NiPtCoFe (space group Pmmm, no. 47) by DFT (PBEsol) => magnetic moment 1.38 μB/atom [experimental value: NiPtCoFe (alloy, Fm-3m): saturation moment per atom 1.452 μB (50 K, isothermal magnetization)]
LiNbO3-type ZnGeO₃ by PET-MAD-S 1.6 (machine-learned potential) => volume 9.5 Å³/atom
SiGe (space group Pmma, no. 51), -3% equibiaxial strain in (010) by GFN1-xTB (tight binding) (remark: without LO-TO splitting) => highest zone-center phonon 474 cm-1 [experimental value: Si0.5Ge0.5 (diamond-type random alloy, Fd-3m): highest zone-centre phonon 490 cm⁻¹ (film, 300 K, Raman scattering)]
Ni₂Co₂SiGe (space group P3m1, no. 156) by DFT (PBEsol) => formation energy -0.39 eV/atom
TiZrHf₂N₄ (space group P2/m, no. 10), +2% equibiaxial strain in (001) by PW91 => density of states within about 0.2 eV of the Fermi level 0.367 states/eV per atom
TiSiO₄ (space group P2, no. 3), +1.5% uniaxial strain parallel to [001] by rigid-ion Morse (force field) (remark: without LO-TO splitting) => highest zone-center phonon 1027 cm-1
InScN₂ (space group R3̄m, no. 166), +2% equibiaxial strain in (0001) by MACE-MPA-0 (machine-learned potential) => lowest optical phonon at the zone centre (negative if imaginary) 84.17 cm⁻¹
Ga₆InAs₇ (space group R3m, no. 160), 4 GPa by DFT (PBEsol) => change in volume -5.194 %
CrInO₃ (space group Pna2₁, no. 33), +1.6% equibiaxial strain in (100) by DFT (PBE) => lattice constant a 5.349 Å, lattice constant b 5.372 Å, lattice constant c 7.741 Å, density 6.414 g/cm³, mean distance to the nearest neighbour 2.036 Å, shortest distance from In to its first shell of neighbours 2.160 Å
SnAl₂MgO₆ (space group P3̄m1, no. 164), under biaxial strain of -3% in the (0001) plane, other dimensions fixed by vdW-DF2 => computed band gap 0.00 eV
CoFe₃ (space group Pmm2, no. 25), fixed Ru₃Co cell by DFT (PBEsol) => density of states within about 0.2 eV of the Fermi level 0.658 states/eV per atom, mean Fermi velocity 3.679 10⁵ m/s, spin polarisation near the Fermi level -42.98 %, largest spin moment on one atom 2.726 μB, Drude plasma energy (mean over directions) 5.695 eV, resistivity times mean free path, ρλ (mean over directions) 9.498 10⁻¹⁶ Ω m²
SnZrPb₂O₆ (space group R3m, no. 160) by HSE06@PBE => computed band gap 4.40 eV
TiZrPb₂O₆ (space group I4mm, no. 107) by r2SCAN meta-GGA => volume 13.6 Å³/atom
BaTi2SnO6 (space group P4/mmm) by PW91 => hole mass (harmonic mean over directions) 0.489 m_e
BiLiMg (space group F4̄3m, no. 216) by SevenNet-0 (machine-learned potential) => formation energy -0.24 eV/atom
HfSi5N8 (space group I-4) by GFN1-xTB (tight binding) (remark: doubtful: the cell is unstable against strain in DFT) => bulk modulus 189 GPa